With r2SCAN, we obtain for orthorhombic tritin tetroxide (Pbam, #55) a mean atomic volume of 16.5 Å^3/atom.

Calculations on orthorhombic ordered In₀.₂₅Ga₀.₇₅Sb (Amm2, #38) with BLYP (remark: doubtful: it includes the strain energy of another functional's geometry) yield a formation enthalpy of -0.17 eV atom⁻¹.

With r2SCAN, we obtain for AgAlSTe (I212121) an average electron effective mass of 0.22 mₑ.

With r2SCAN, we obtain for beta-cristobalite-type GeO2 (I-42d) (remark: doubtful: two programs disagree under PBEsol) a c-axis κ_lat at room temperature of 8.399 W/m-K. In experiments on GeO2 (P42/mnm), the thermal conductivity is 52.9 W/(m K) (film, 1100 nm, along c, 300 K, time-domain thermoreflectance).

With HSE06, we obtain for rhombohedral Lu₂MgGeO₆ (R3, #146) ((0001) biaxial strain, ε = +1.2%) a computed direct band gap of 5.833 eV.

Calculations on orthorhombic InLa₂Si₂ (Immm, #71) with r2SCAN yield a room-temperature resistivity of 47.8 μΩ-cm.

With LDA, we obtain for tetragonal Mg₂PbGeBi₄ (I4̄, #82) a near-Fermi-level density of states (DOS, window half-width ≈ 0.2 eV) of 0.111 states/eV per atom.

Calculations on monoclinic InAlGa₂As₃Sb (Cm, #8) ((100) biaxial strain, ε = +2%) with PBEsol yield a lowest ω_opt(Γ) (< 0 if imaginary) of 61.83 1/cm.

Calculations on rhombohedral lead titanate (R3m, #160) with r2SCAN yield a mean atomic volume of 12.5 Å^3/atom. Experimentally, PbTiO3 (P4mm) has a volume of 12.68 Å³/atom (298 K, diffraction).

Calculations on Sc2FeRuIn2 (Amm2) (+3.6% uniaxial strain along [100]) with r2SCAN yield a mean atomic volume of 17.9 Å^3/atom.

Calculations on cubic Al₃Fe₅ (Im3̄m, #229) with MACE-MPA-0 (machine-learned potential) (remark: without LO-TO splitting) yield a maximum zone-center phonon frequency (no LO-TO splitting) of 366 1/cm.

Calculations on tetragonal sodium hydrogen selenide (I4mm, #107) with r²SCAN+rVV10 (remark: doubtful) yield a hole conductivity effective mass (directional harmonic mean) of 0.699 mₑ.

Calculations on tetragonal Zr₂LaN₃ (I4/mmm, #139) with r²SCAN+SOC yield a formation enthalpy of -1.61 eV atom⁻¹.

With PBEsol+DMFT, we obtain for tetragonal CuRh₂Hf (P4/mmm, #123) a long-time d-shell moment in the paramagnet (maximum over sites) of 0.100 μB, a max. instantaneous d moment of 1.183 μB and a mass enhancement m*/m of 1.118.

With HSE06, we obtain for rhombohedral Pt₃Ba (R3̄m, #166) (remark: doubtful) an average electron speed at the Fermi level of 8.043 10⁵ m/s.

Calculations on cubic zinc peroxide (Pa3̄, #205) ((001) biaxial strain, ε∥ = +3%, ε⊥ = 0) with PET-OMat-S (machine-learned potential) (remark: without LO-TO splitting) yield a maximum zone-center phonon frequency (no LO-TO splitting) of 818 1/cm.

Calculations on CdZnSSe (Pmm2) (+1.2% biaxial strain in the (001) plane) with r2SCAN yield a ΔE vs. the undeformed cell of 1.298 meV/atom and a mean in-plane normal stress in the tension-positive convention of 0.781 GPa.

With SevenNet-l3i5 (machine-learned potential), we obtain for In3Ga2N4As (R3m) a formation enthalpy of -0.03 eV atom⁻¹.

With MACE-MPA-0 (machine-learned potential), we obtain for rhombohedral RhAg₂CsCl₆ (R3̄, #148) (remark: without LO-TO splitting) a maximum zone-center phonon frequency (no LO-TO splitting) of 289 1/cm.

Calculations on tetragonal Al₄Ga₂ZnY (P4/mmm, #123) with LDA yield a formation enthalpy of -0.21 eV atom⁻¹.

Calculations on monoclinic SnPd₅ (C2/m, #12) ((010) biaxial strain, ε = -3%) with r2SCAN (remark: without LO-TO splitting) yield a maximum zone-center phonon frequency (no LO-TO splitting) of 223 1/cm.

With HSE06, we obtain for tetragonal CuPt₂W (P4/mmm, #123) ((100) biaxial strain, ε = +1.5%) a mean atomic volume of 14.7 Å^3/atom.

Calculations on rhombohedral ordered Mg₀.₂₅Zn₀.₇₅Se (R3m, #160) with LDA yield a mean atomic volume of 22.8 Å^3/atom.

With rev-vdW-DF2, we obtain for HfNbMo3 (R3m) a near-Fermi-level density of states (DOS, window half-width ≈ 0.2 eV) of 0.656 states/eV per atom.